Computed values

Compound, Symmetry, Case, Functional, Remark, Result, expt.
SnSi₄, No. 12, -, GLLB-SC, -, calculated lowest direct bandgap 0.723 eV, -
TcLiF₆, No. 225, -, GGA-PBEsol, -, formation energy per atom -2.28 eV per atom, -
Mo₂ZnCaO₈, No. 82, -, DFT-LDA, doubtful: it includes the strain energy of another functional's geometry, "energy of mixing ΔE_mix (reference states: CaMoO₄ and ZnMoO₄, both in space group I41/a) 26.95 meV per atom", -
Cd₂Mg₄TeSe₅, No. 1, uniaxially strained by -1% along [001], r²SCAN, without LO-TO splitting, top zone-centre optical mode 297 cm^-1, -
Pd3Pt5In4, P-1, -, HSE, -, formation energy per atom -0.65 eV per atom, -
ZrO₂, No. 12, same cell size and shape as TiO₂, GGA-PBEsol, -, calculated electronic band gap 3.86 eV, unstrained ZrO2 (P21/c): band gap = 5.5 eV
In₂Al₂As₃Bi, No. 25, -, GGA-PBEsol, -, cell volume per atom 27.5 A^3/atom, -
Zn₃MgSeSTe₂, No. 6, -, r²SCAN, -, orientationally averaged effective hole mass (harmonic average) 0.321 m_0, -
Al₄PAs₂Sb, No. 121, uniaxially strained by +2% along [100], rMGGAC, -, calculated lowest direct bandgap 1.885 eV, -
PdGa2, Fm-3m, -, RPA@r2SCAN, -, formation energy per atom -0.44 eV per atom, -
SiC, No. 136, "(001) biaxial strain, ε∥ = +1.6%, ε⊥ = 0", GGA-PBEsol, -, strain energy 7.965 meV per atom; mean in-plane normal stress in the tension-positive convention 7.490 GPa, -
V₄NbTa, No. 216, -, HSE12s, -, calculated electronic band gap 0.00 eV, -
Co₄NiNb, No. 216, -, r²SCAN, doubtful, polycrystalline P-wave velocity 5.870 km/s; transverse wave speed cT in a polycrystalline solid 2.975 km/s; Debye temperature ΘD from the average sound velocity 433.8 K, -
ReNbB2, Amm2, -, AM05, -, mean density of states in a window of roughly ±0.2 eV centred on EF 0.432 states/eV per atom; Fermi velocity averaged over the Fermi surface 5.819 10⁵ m/s, -
spinel Mg₂GeO₄, -, uniaxially strained by -1.5% along [001], HSE, -, calculated electronic band gap 5.30 eV, "Mg2GeO4 (spinel, Fd-3m): optical gap = 5.1 eV (film, spectroscopic ellipsometry)"
SnSi5C6, P3m1, -, r²SCAN, -, orientationally averaged effective hole mass (harmonic average) 0.607 m_0; GH 169.4 GPa; modulus of elasticity (Hill average) 398.8 GPa; elastic stiffness coefficient c11 451.5 GPa; elastic stiffness coefficient c12 101.0 GPa, -
GeSbTe3, P21/m, at 1 GPa, DFT-LDA, doubtful, mean density of states in a window of roughly ±0.2 eV centred on EF 0.561 states/eV per atom, -
InTl₂Co₄Mn, No. 47, -, GGA-PBEsol, -, compression modulus 149 GPa, -
Sn₄CuPd₂, No. 166, at 4 GPa, PET-OMAD-S (machine-learned potential), without LO-TO splitting, top zone-centre optical mode 246 cm^-1, -
LuLa₃O₆, No. 156, uniaxially strained by +2.4% along [0001], r²SCAN, -, cell parameter a 3.831 Å; lattice constant c 12.34 Å; crystal density 7.277 g/cm^3; avg. NN distance rNN 2.355 Å; shortest center-to-vertex distance in the Lu coordination polyhedron 2.174 Å; distance from Lu to its farthest first-shell neighbor 2.252 Å, -
Au₂NbZr₅, No. 115, -, HSE, -, compression modulus 136 GPa, -
K₆B₂AsP₃, No. 1, -, GGA-PBEsol, -, static εr 9.6, -
Zr2Pt2GeSn, R3m, -, r²SCAN, without LO-TO splitting, top zone-centre optical mode 233 cm^-1, -
Sr3TiAl2O9, P-3m1, -0.5% biaxial strain in the (0001) plane, GGA-PBEsol, -, calculated electronic band gap 0.00 eV, -